ZnWO4 in P2/c was studied in MS2, where its elastic constant C33 equals 294 GPa, its elastic constant C44 equals 67.0 GPa and its elastic constant C66 equals 26.1 GPa.

Within LAK, CuH in P63mc is found to have an isotropic shear modulus of 32.1 GPa, an isotropic Young's modulus of 86.7 GPa, an isotropic Poisson's ratio of 0.352, an elastic constant C11 of 130 GPa, an elastic constant C12 of 72.9 GPa and an elastic constant C13 of 79.4 GPa.

hemimorphite (Zn4Si2O7(OH)2·H2O) was studied in LDA, where its theoretical band gap equals 3.26 eV.

Within revPBE, β-CdP2 in P43212 is found to have a formation energy of -0.16 eV/atom.

ferroselite (FeSe2) was studied in HSEsol, where its isotropic shear modulus equals 109 GPa, its isotropic Young's modulus equals 255 GPa, its isotropic Poisson's ratio equals 0.166, its elastic constant C11 equals 275 GPa, its elastic constant C12 equals 40.8 GPa and its elastic constant C13 equals 78.9 GPa.

Within BLYP, karelianite (V2O3) is found to have a lattice constant a of 4.971 Å and a lattice constant c of 14.352 Å. In the lab, it shows a = 4.99, c = 13.98 Å (karelianite).

D03 Fe3Ga in Fm-3m was studied in PBE0, where its lattice constant a equals 5.911 Å. Experiment gives it a = 5.812 Å.

orthorhombic TiPd martensite was studied in r²SCAN+D3 (remark: in its own antiferromagnetic order), where its magnetic moment equals 0.00 μB/atom.